DFT results

r2SCAN meta-GGA run on GeLa2Ni4P3 (space group P4mm) finished: formation energy per atom = -0.98 eV/atom
r2SCAN meta-GGA run on Al2C2Mg (space group P-3m1) finished: formation energy per atom = 0.24 eV/atom
r2SCAN meta-GGA run on C3Mo2Y2 (space group C2/m) finished: formation energy per atom = -0.45 eV/atom
r2SCAN meta-GGA run on tetragonal OSn finished: formation energy per atom = -1.36 eV/atom; vs lab value: formation enthalpy -286.2 kJ/mol (298 K)
r2SCAN+rVV10 run on Mg4Se3Te (space group R-3m) finished: formation energy per atom = -1.32 eV/atom
r2SCAN meta-GGA run on MgGeTeO6 (space group P321) finished: formation energy per atom = -1.79 eV/atom
r2SCAN meta-GGA run on CsCl-type HfOs finished: formation energy per atom = -0.77 eV/atom; vs lab value: formation enthalpy -93.4 kJ/mol, or -0.484 eV/atom
r2SCAN meta-GGA run on Ag16Cd8CuO32Si7 (space group P1) finished: formation energy per atom = -1.34 eV/atom
r2SCAN meta-GGA run on Ge2La3Si2 (space group Immm) finished: formation energy per atom = -0.83 eV/atom
r2SCAN meta-GGA run on HfZrRu2 (space group Fm-3m) finished: formation energy per atom = -0.79 eV/atom
r2SCAN meta-GGA run on N4Sc5Zr (space group P-3m1) finished: formation energy per atom = -1.72 eV/atom
r2SCAN meta-GGA run on La4Mg3Al (space group R-3m) finished: formation energy per atom = -0.19 eV/atom
r2SCAN+U+rVV10 run on NiSc4O8 (space group Cmmm) finished: formation energy per atom = -2.87 eV/atom
DFT (PBEsol) run on InScZr2 (space group I4/mmm) finished: formation energy per atom = -0.29 eV/atom
r2SCAN0 run on MoO24Sr8Zr7 (space group P-1) finished: formation energy per atom = -3.51 eV/atom
r2SCAN meta-GGA run on VIr2Al8 (space group C2/m) finished: formation energy per atom = -0.51 eV/atom
r2SCAN meta-GGA run on Rh4Ga13 (space group C2/m) finished: formation energy per atom = -0.37 eV/atom
r2SCAN meta-GGA run on Cu4Te4Ti (space group P-43m) finished: formation energy per atom = -0.34 eV/atom
r2SCAN meta-GGA run on AsNV3 (space group Cmcm) finished: formation energy per atom = -0.86 eV/atom
r2SCAN meta-GGA run on DyNiSi2 (space group Cmcm) finished: formation energy per atom = -0.89 eV/atom
r2SCAN+D4 run on BiSbOS2 (space group P4/nmm) finished: formation energy per atom = -0.72 eV/atom
r2SCAN+rVV10 run on M-NdO4Ta finished: formation energy per atom = -3.54 eV/atom
r2SCAN meta-GGA run on monazite-type O4SiTh finished: formation energy per atom = -3.61 eV/atom; vs lab value: formation enthalpy -2111 kJ/mol (by oxide melt solution calorimetry)
r2SCAN+rVV10 run on CuSn2Sr (space group Cmcm) finished: formation energy per atom = -0.49 eV/atom